{"compound": "Hf4SnS5Se5", "space_group": "P3m1", "method": "r2SCAN+D3(BJ)", "calculated VBM–CBM gap [eV]": 0.5}
{"compound": "YAuSnS3", "space_group": "Cmcm", "system": "-0.75% biaxial strain in the (001) plane", "method": "PBEsol", "calculated VBM–CBM gap [eV]": 0.5}
{"compound": "BaNi2Ge", "space_group": "P63/mmc", "method": "LDA", "calculated VBM–CBM gap [eV]": 0.0}
{"compound": "B8 barium oxide", "system": "at 8 GPa", "method": "GLLB-SC", "calculated VBM–CBM gap [eV]": 5.1, "expt.": "BaO (phase not stated) at ambient pressure: band gap = 3.98 eV (2 K, direct, at X)"}
{"compound": "CaY3Al8", "space_group": "R3m", "system": "-3% biaxial strain in the (0001) plane", "method": "TASK", "calculated VBM–CBM gap [eV]": 0.0}
{"compound": "La5Ag4Al", "space_group": "P4/mmm", "method": "PBEsol", "calculated VBM–CBM gap [eV]": 0.0}
{"compound": "MnCdNi2", "space_group": "I4/mmm", "system": "on the lattice of MnCdAl2", "method": "LDA", "calculated VBM–CBM gap [eV]": 0.0}
{"compound": "Bi2OS2", "space_group": "P4/nmm", "method": "HISS", "calculated VBM–CBM gap [eV]": 1.4, "expt.": "optical gap = 0.99 eV (from a Tauc plot that assumes a direct transition, at an unstated temperature, by diffuse reflectance, on a powder)"}
{"compound": "Cu3PSe4", "space_group": "Pmn21", "system": "-3% biaxial strain in the (001) plane", "method": "PBE0-1/3", "calculated VBM–CBM gap [eV]": 2.5, "expt.": "unstrained Cu3PSe4 (Pmn21): band gap = 1.35 eV (optical band gap)"}
{"compound": "C3H5N3O8", "space_group": "Cmc21", "system": "-0.5% biaxial strain in the (001) plane", "method": "HSE06+D3(BJ)", "calculated VBM–CBM gap [eV]": 5.6}
{"compound": "Zr4HfAlN6", "space_group": "C2/m", "system": "-0.5% biaxial strain in the (001) plane", "method": "HISS", "calculated VBM–CBM gap [eV]": 0.0}
{"compound": "NaCu2SbS4", "space_group": "I-42m", "system": "on the lattice of AgCu2SbS4", "method": "N12", "calculated VBM–CBM gap [eV]": 0.6}